DFT results

Q: What does GGA-PBE give for ZrSi$_3$O$_8$ [P-4m2] (remark: doubtful)?
A: The hole mass (harmonic mean over directions) is 1.850 m_e.

Q: What does Stillinger-Weber (force field) give for ordered HgS$_{0.5}$Te$_{0.5}$ [P-4m2]?
A: The volume is 29.1 Å³/atom.

Q: What does HSE03 give for Mg2FeH6 [Fm-3m]?
A: The calculated band gap is 3.88 eV.

Task: estimate the MACE-MPA-0 (machine-learned potential) result for orthorhombic strontium zirconate [Pnma].
Answer: volume 14.4 Å³/atom
Experimentally, SrZrO3 (Pnma) has a volume of 13.79 Å³/atom (diffraction).

Q: What does LDA give for VNb$_2$N$_3$ [P-3m1]?
A: The calculated band gap is 0.00 eV.

Task: estimate the GGA-PBEsol result for ordered Ba$_{0.5}$Sr$_{0.5}$TiO$_3$ [Fm-3m].
Answer: volume 12.2 Å³/atom

Q: What does CHGNet 0.3.0 (machine-learned potential) give for copper (Cu) [Fm-3m] (under biaxial strain of +1.6% in the (001) plane)?
A: The volume is 11.9 Å³/atom.
Measurements on unstrained Cu (Fm-3m) find a volume of 11.83 Å³/atom (diffraction).

Task: estimate the SevenNet-l3i5 (machine-learned potential) result for Ag5CuSn6 [P-3m1].
Answer: energy of formation 0.03 eV/atom

Task: estimate the MACE-MPA-0+D3(BJ) (machine-learned potential) result for ordered In$_{0.5}$Ga$_{0.5}$S [P-6m2] (in the InGaSe$_2$ lattice).
Answer: shear modulus (Hill average) 15.24 GPa, Young's modulus (Hill average) 34.26 GPa, elastic constant C11 66.39 GPa, elastic constant C12 16.88 GPa, elastic constant C13 -1.86 GPa and elastic constant C33 16.12 GPa

Task: estimate the GGA-PBEsol result for YAlO$_3$ [P3m1] (at a pressure of 4 GPa).
Answer: lowest optical phonon at the zone centre (negative if imaginary) 149.8 cm⁻¹

Task: estimate the PBE+D3(BJ) result for 1T-hafnium disulfide [P-3m1] (under biaxial strain of -2% in the (0001) plane).
Answer: volume 20.8 Å³/atom

Task: estimate the GGA-PBE result for NiYGe$_3$ [Cmmm] (in the YNiSi$_3$ lattice).
Answer: calculated band gap 0.00 eV
In experiments on unstrained NiYGe3 (Cmmm), the band gap is 0 eV (a metal, no gap).

Task: estimate the GGA-PBEsol result for PbGeSi$_{14}$ [P-42m].
Answer: volume 21.4 Å³/atom

Task: estimate the LDA result for cubic vanadium carbide.
Answer: density of states within about 0.2 eV of the Fermi level 0.570 states/eV per atom, mean Fermi velocity 4.631 10⁵ m/s, Drude plasma energy (mean over directions) 6.084 eV and resistivity times mean free path, ρλ (mean over directions) 6.414 10⁻¹⁶ Ω m²

Task: estimate the GGA-PBEsol result for Au$_4$LaLiGe$_4$ [P4mm].
Answer: volume 20.2 Å³/atom

Task: estimate the PW91 result for Cr$_5$TaN$_6$ [P-6m2].
Answer: density of states within about 0.4 eV of the Fermi level 0.682 states/eV per atom

Task: estimate the LDA result for Ag$_5$PS$_4$Cl$_2$ [Amm2] (under biaxial strain of +0.8% in the (010) plane).
Answer: volume 19.8 Å³/atom
In the lab, unstrained Ag5PS4Cl2 (Amm2) shows a volume of 21.53 Å³/atom (diffraction).

Task: estimate the r²SCAN result for SnMn$_3$O [P-4m2].
Answer: net moment 0.00 μB/atom

Q: What does vdW-DF-cx give for Sc$_2$YLaO$_6$ [Cm] (under biaxial strain of +1% in the (001) plane)?
A: The hole mass (harmonic mean over directions) is 1.691 m_e.

Task: estimate the PBE+D3(BJ) result for Ge$_3$S$_5$Se [P3m1] (in the Sn$_3$S$_5$Se lattice).
Answer: elastic constant C33 4.30 GPa, elastic constant C44 9.46 GPa and Poisson's ratio (Hill average) 0.145

Task: estimate the GGA-PBE result for BeCd2HgS4 [Pm].
Answer: density 5.116 g/cm³, mean distance to the nearest neighbour 2.344 Å, lattice constant a 5.747 Å, lattice constant b 3.961 Å, lattice constant c 8.023 Å and β of the conventional cell 90.06 °

Q: What does mBJ give for ordered Rb$_{0.5}$Na$_{0.5}$O$_4$I [R-3m]?
A: The mean electron mass is 1.00 m_e.

Task: estimate the GGA-PBE result for a 2D sheet of SnZrSSe$_3$ (uniaxially strained by +2.4% along a shortest lattice vector) (remark: doubtful).
Answer: work function 6.05 eV

Q: What does r²SCAN give for ordered Al$_{0.75}$In$_{0.25}$ [Pm-3m]?
A: The volume is 18.4 Å³/atom.